Simulation summary

LaAuS₂ (space group Pbcm), neutral interstitial Cu, 32-atom cell / HSE06 hybrid DFT / computed widest band gap in the vicinity of the Fermi level 1.972 eV / computed HOMO-LUMO gap 0.000 eV
silica (SiO₂) (space group Ibam), Sn on the Si site (site 2 of 2), 1 in 12 / CAM-B3LYP / computed widest band gap in the vicinity of the Fermi level 9.445 eV / computed HOMO-LUMO gap 9.445 eV [expt.: undoped SiO2 (α-quartz, P3121): band gap 8.9 eV]
Cd4Se3Te (space group Pm), neutral Se vacancy (site 3 of 3), 32-atom cell / evGW@r2SCAN / computed widest band gap in the vicinity of the Fermi level 2.151 eV / computed HOMO-LUMO gap 2.151 eV
CaAlSiN3 (space group P21), neutral He interstitial, 36-atom cell / evGW0@PBEsol / computed widest band gap in the vicinity of the Fermi level 5.424 eV / computed HOMO-LUMO gap 5.424 eV [expt.: undoped CaAlSiN3 (alloy, Cmc21): band gap 5.0 eV]
CaTaNO₂ (space group I4/mcm) / HSE06 hybrid DFT / computed widest band gap in the vicinity of the Fermi level 2.342 eV / computed HOMO-LUMO gap 2.342 eV [expt.: CaTaNO2 (Pnma): optical gap 2.4 eV (powder, diffuse reflectance onset)]
BaCa₂MgSi₂O₈ (space group P-3), Ag on the Ca site, 1 in 6 / mBJ / computed widest band gap in the vicinity of the Fermi level 5.549 eV / computed HOMO-LUMO gap 0.628 eV
In₂GaAl₄P₇ (space group Imm2), Cd on the In site, 1 in 4 / r2SCAN+rVV10 / computed widest band gap in the vicinity of the Fermi level 1.322 eV / computed HOMO-LUMO gap 0.000 eV
yttrium fluoroselenide (YSeF) (space group P4/nmm) / DFT-LDA / computed widest band gap in the vicinity of the Fermi level 0.908 eV / computed HOMO-LUMO gap 0.908 eV
MgBeZn₂Te₄ (space group P3m1), Al on the Zn site (site 1 of 2), 1 in 8 / DD-RSH-CAM / computed widest band gap in the vicinity of the Fermi level 2.104 eV / computed HOMO-LUMO gap 0.000 eV
Cd₃HgS₄ (space group P1), neutral Cd vacancy defect (site 4 of 6), 32-atom cell / r2SCAN meta-GGA / computed widest band gap in the vicinity of the Fermi level 1.214 eV / computed HOMO-LUMO gap 0.000 eV
InGaSe2 (space group P3m1), neutral Se vacancy (site 2 of 4), 32-atom cell / rev-vdW-DF2 / computed widest band gap in the vicinity of the Fermi level 0.377 eV / computed HOMO-LUMO gap 0.377 eV
CdI2-type nickel dioxide, Mg on the Ni site, 1 in 9 / rVV10 / computed widest band gap in the vicinity of the Fermi level 0.254 eV / computed HOMO-LUMO gap 0.000 eV